First-principles data

PBE run on Sn2SiGe3 (P3m1), Ga(Sn) (next to 4 Ge), 1 in every 8 substituted finished: lattice parameter along the a axis = 4.209 Å, c-axis length = 10.43 Å, mean distance between the dopant and its 4 nearest neighbours = 2.488 Å, atomic volume change ΔΩ/Ω0 = -1.985 %
r²SCAN+D3(BJ) run on beta-BiI, S(I) (site 2 of 2), 1 in every 12 substituted (remark: doubtful) finished: substitutional energy = 0.94 eV
LDA run on Co2NiSi6 (P-3m1), (11-20) surface, 7.5 Å film finished: work function = 5.23 eV
PBEsol run on Sr2AlGaSi2H2 (Pm) finished: ΔH_mix relative to SrAlSiH (P3m1) and SrGaSiH (P3m1) = 1.976 meV atom⁻¹
r²SCAN+SOC run on Al3N2As (Imm2), neutral As(Al) (4-fold site), 30-atom supercell, referenced to the pure elements (remark: doubtful: it includes the strain energy of another functional's geometry) finished: formation energy = 2.85 eV
HSE06 run on MgHgZn2S4 (P3m1), N(S) (next to 1 Hg and 3 Zn), N doping level: 6.25% (remark: doubtful) finished: net spin magnetisation per cell = 0.000 μ_B, maximum local spin moment = 0.000 μ_B
PBE run on chalcopyrite MgGeP2, neutral V(Mg), 32-atom supercell, referenced to the pure elements finished: formation energy = 3.72 eV
r²SCAN+D3(BJ) run on HfZrSe3Te (P3m1), Bi(Te), 1 in every 4 substituted finished: substitutional energy = 1.73 eV
PBE run on InGa2PSb2 (P3m1), Ge substituting for Sb (next to 3 Ga and 1 In), 1 in 8 finished: lattice parameter along the a axis = 4.260 Å, c-axis length = 10.75 Å, mean distance between the dopant and its 4 nearest neighbours = 2.507 Å, atomic volume change ΔΩ/Ω0 = -2.734 %
PBE+D3(BJ) run on TiSn3S3Se5 (P3m1), Sb(Sn) (site 1 of 3), 1 in every 9 substituted finished: substitutional energy = 0.84 eV
PBEsol run on Ti2CS (P63/mmc) finished: electronic DOS in a window of about ±0.4 eV centered on the Fermi energy = 0.289 states/eV per atom
PW91 run on Ge-I (remark: doubtful) finished: G_Hill = 41.32 GPa, VRH Young's modulus = 101.1 GPa, stiffness matrix element C11 = 101.7 GPa, stiffness matrix element C12 = 40.43 GPa, stiffness matrix element C44 = 50.49 GPa, polycrystalline Poisson's ratio ν (Hill average) = 0.223 [experimental value: shear modulus = 54.5 GPa (isotropic aggregate from single-crystal data), Young's modulus = 131.7 GPa (298 K), C11 = 128.4 GPa (single crystal), C12 = 48.26 GPa (diamond, single crystal, 298 K), C44 = 66.7 GPa (diamond, 298 K), Poisson's ratio = 0.207 (isotropic average of measured elastic constants)]